{"formula": "Al1 Cd4 O7 Sc1", "sg": "P6₃/mmc", "xc": "DFT (PBEsol)", "formation energy [eV per atom]": -1.85}
{"formula": "Al5 As3 In3 Sb5", "sg": "R3m", "case": "on the lattice of Ga3Al5As3Sb5", "xc": "DFT (r2SCAN)", "elastic constant C33 [GPa]": 138.0, "elastic constant C44 [GPa]": 26.12, "Poisson's ratio (Hill average)": 0.325, "longitudinal speed of sound in a polycrystal [km/s]": 4.822, "transverse speed of sound in a polycrystal [km/s]": 2.453, "elastic Debye temperature [K]": 273.6}
{"formula": "In1 Pd1 Pr1 Pt1", "sg": "P6₃mc", "xc": "MACE-MPA-0 (machine-learned potential)", "elastic constant C44 [GPa]": 32.10, "Poisson's ratio (Hill average)": 0.329, "longitudinal speed of sound in a polycrystal [km/s]": 3.611, "transverse speed of sound in a polycrystal [km/s]": 1.825, "elastic Debye temperature [K]": 217.5}
{"formula": "SrHfS3", "sg": "I4/mcm", "xc": "hybrid DFT (HSE06)", "volume [Å³ per atom]": 23.3}
{"formula": "As1 K3 P2", "sg": "C2/c", "case": "-0.8% uniaxial strain along [100]", "xc": "DFT (r2SCAN)", "theoretical band gap [eV]": 0.59}
{"formula": "Sn4GeTe5", "sg": "I4", "lab value": "Sn0.8Ge0.2Te (alloy, Fm-3m): bulk modulus 36.89 GPa (diamond-anvil synchrotron X-ray diffraction at room temperature)", "xc": "PET-OMAD-S (machine-learned potential)", "bulk modulus [GPa]": 38}
{"formula": "Ag1 Ba1 Na1 Se2", "sg": "Cmme", "xc": "DFT (r2SCAN)", "bulk modulus [GPa]": 37}
{"formula": "Pt3 V1", "sg": "Pmmn", "lab value": "Pt3 V1 (Pm-3m): volume 14.49 Å³/atom (diffraction)", "xc": "DFT (PBEsol)", "volume [Å³ per atom]": 14.4}
{"formula": "Ni3Co4Ga", "sg": "P4/mmm", "xc": "MACE-MPA-0 (machine-learned potential)", "lowest optical phonon at the zone centre (negative if imaginary) [cm⁻¹]": 124.3}
{"formula": "Na2 P1 S4 Tl1", "sg": "I-42m", "xc": "DFT (LDA)", "remark": "doubtful", "mean electron effective mass [electron masses]": 0.88}
{"formula": "Li3 O4 V1", "sg": "I-43m", "lab value": "Li3 O4 V1 (Pmn21): optical gap 3.87 eV (single crystal, UV-visible transmission edge)", "xc": "DFT (PBEsol)", "theoretical smallest direct gap [eV]": 2.575}
{"formula": "Al1 Ga1 In5 Sb7", "sg": "R3m", "xc": "MS-B86bl", "remark": "doubtful: it includes the strain energy of another functional's geometry", "formation energy [eV per atom]": 0.02}